Simulation summary

Within GGA-PBEsol, KB₂TaO₆ in R3̄, #148 is found to have a calculated lowest direct band-gap energy E_dir of 3.481 eV. Ba₂CaSnSe₂S₂ in P2/m, #10 was studied in r²SCAN, where its CBM effective mass equals 0.45 m_e. Within GGA-PBEsol, ZrTiTa₄Mo₆ in C2/m, #12 (at a pressure of 5 GPa) is found to have a lowest ω_opt(Γ) (< 0 if imaginary) of 111.7 cm-1. Within r²SCAN+rVV10, β-krypton difluoride in P4₂/mnm, #136 is found to have a lowest ω_opt(Γ) (< 0 if imaginary) of 32.29 cm-1. Ca2OPo in P4/nmm was studied in LDA, where its formation enthalpy equals -2.51 eV per atom. Within r²SCAN, Hg6ZnS2Se5 in R3m (+2.25% shear strain between [0001] and [1-100]) is found to have a lowest ω_opt(Γ) (< 0 if imaginary) of 13.00 cm-1. Within GGA-PBEsol, Ga3AlP3N in Pmm2 is found to have a mean atomic volume of 17.4 Å^3/atom. CuGa₃P₂Te₂ in P4̄m2, #115 was studied in AM05, where its calculated lowest direct band-gap energy E_dir equals 0.327 eV. NaGaSbH in P3m1, #156 was studied in GGA-PBEsol (remark: doubtful), where its average high-frequency dielectric constant equals 10.72 and its n_∞ (orientational average) equals 3.274. Within PET-MAD-S 1.6 (machine-learned potential), MgAgBr₃ in R3̄, #148 is found to have a C44 of 2.36 GPa and a polycrystalline Poisson's ratio ν (Hill average) of 0.320. BaCaRh₂Ge₂ in P4mm, #99 was studied in r²SCAN, where its phonon-limited in-plane resistivity ρ_ab at 300 K equals 51.26 micro-ohm cm, its phonon-limited electrical resistivity ρ_c at 300 K equals 33.94 micro-ohm cm, its electron-phonon mass enhancement parameter λ equals 0.285 and its electron mean free path at 300 K equals 6.531 nm. Within r²SCAN+D3(BJ), Ti₂TaS₅Se in P3m1, #156 (at a pressure of 6 GPa) is found to have a mean atomic volume of 17.6 Å^3/atom. Cd₂SnSiP₄ in I4̄, #82 ((110) in-plane biaxial strain of +1.2%) was studied in r²SCAN, where its length of lattice vector c equals 11.19 Å, its theoretical density equals 4.343 g/cm3, its mean NN distance equals 2.378 Å, its shortest bond length from Sn to its first coordination sphere equals 2.527 Å, its d_max from Sn to its first coordination shell equals 2.537 Å and its ε_⊥ (normal to the (110) plane) equals -0.837 %. Ti₄Cr in I4/m, #87 ((001) in-plane biaxial strain of +3%) was studied in GGA-PBEsol, where its lattice parameter a equals 7.297 Å, its length of lattice vector c equals 3.003 Å, its theoretical density equals 5.056 g/cm3, its mean NN distance equals 2.558 Å, its shortest bond length from Cr to its first coordination sphere equals 2.558 Å and its d_max from Cr to its first coordination shell equals 2.558 Å. Ti2Mo2GeSi in P4mm was studied in OFR2, where its electronic density of states near the Fermi level (within about 0.2 eV) equals 0.656 states/eV per atom. Within r²SCAN+D3(BJ), GaS in R3m is found to have a lattice parameter a of 3.576 Å, a length of lattice vector c of 23.19 Å, a theoretical density of 3.947 g/cm3, a mean NN distance of 2.326 Å, a shortest bond length from Ga to its first coordination sphere of 2.325 Å and a d_max from Ga to its first coordination shell of 2.434 Å. In experiments on GaS (R3m), a = 3.601, c = 23.38 Å (3-layer polytype, powder, X-ray diffraction). In experiments on GaS (P63/mmc), the density is 3.86 g/cm³ (298 K).